Simulation summary

Calculations on the CrB-type ZrNi (0 1 0) surface (14.8 Å film) with PBEsol yield a work function of 3.65 eV. Calculations on the trigonal Si3CGe2 (11-20) surface in P3m1, trigonal (5.5 Å film) with PBEsol yield a work function of 4.84 eV. With r2SCAN, we obtain for the orthorhombic WMoGe2Si2 (1 0 0) surface in Cmmm, orthorhombic (9.3 Å film) a work function of 4.35 eV. Calculations on a (001) film of Sr2CuO4 (about 12 Å thick (on the ordered crystal's own axes)) with LDA yield a work function of 4.14 eV. Calculations on a neutral Se vacancy in a sheet of HfSSe (36-atom cell) with LDA yield a work function of 5.11 eV. In experiments on Y (P63/mmc), the work function is 3.07 eV (thermal work function). Calculations on the hcp yttrium (10-11) surface in P6_3/mmc, hexagonal (8.2 Å film) with r2SCAN yield a work function of 3.20 eV. When PtTe2 (1T, P-3m1) is measured, the work function is 4.65 eV (single crystal, (001) face, ultraviolet photoelectron spectroscopy). Calculations on the (10-10) facet of moncheite (platinum ditelluride) (14.0 Å film) with AM05 yield a work function of 4.73 eV. Calculations on a (001)-oriented slab of NiAl2 (about 12 Å thick ({001} on the underlying tetragonal axes)) with PBE yield a work function of 4.10 eV. With r2SCAN, we obtain for a (001) film of Mg2Ag (about 10 Å thick, with Zn for the outermost Mg) a work function of 3.83 eV. Calculations on the tetragonal ScCo2Si2 (1 0 0) surface in I4/mmm, tetragonal (3.7 Å film) with PBEsol yield a work function of 4.52 eV. With r2SCAN, we obtain for a neutral vacant tungsten site (VW) in a sheet of WSeTe (36-atom cell) (remark: doubtful) a work function of 5.03 eV. With PBE, we obtain for the alpha′-Ag3In (1 1 1) surface (7.3 Å film) a work function of 4.37 eV. Calculations on the orthorhombic AuIn2Sn2 (0 1 0) surface in Fmm2, orthorhombic (7.3 Å film) with PBE yield a work function of 4.24 eV. Experimentally, V2O3 (R-3c) has a work function of 4.9 eV (average for clean surface). With PBEsol, we obtain for the corundum vanadium(III) oxide (0001) surface in R-3c, rhombohedral (9.5 Å film) a work function of 3.28 eV. Calculations on the (11-20) surface of Hf2Zr2N3 in R3m (8.1 Å film) with r2SCAN yield a work function of 3.38 eV. Calculations on the (001) surface of anatase IrO2 in I41/amd (12.1 Å film) with PBEsol yield a work function of 5.02 eV. With r2SCAN, we obtain for the orthorhombic CoPtSi2 (0 1 0) surface in Pmc2_1, orthorhombic (5.9 Å film) a work function of 4.71 eV. Calculations on the (110) surface of NbNiSi in F-43m (6.0 Å film) with WC yield a work function of 4.37 eV. With PBEsol, we obtain for the (100) surface of Ni2GaAs in Pmn21 (5.2 Å film) a work function of 4.75 eV. With PBEsol, we obtain for the orthorhombic W2CoB2 (1 0 0) surface in Immm, orthorhombic (4.7 Å film) a work function of 4.69 eV. Calculations on the orthorhombic W2MoSi6 (0 0 1) surface in Immm, orthorhombic (19.4 Å film) with PBE yield a work function of 4.92 eV. With PBEsol, we obtain for the trigonal Pt2Al3 (10-10) surface in P-3m1, trigonal (14.6 Å film) a work function of 4.69 eV. With PBE+D3(BJ), we obtain for a two-dimensional (2D) nanosheet of trigonal ZrSeTe in P3m1, trigonal (2 layers) (remark: doubtful) a work function of 4.88 eV. Calculations on the cubic MnZn (1 1 0) surface in Pm-3m, cubic (4.2 Å film) with PBE yield a work function of 4.40 eV.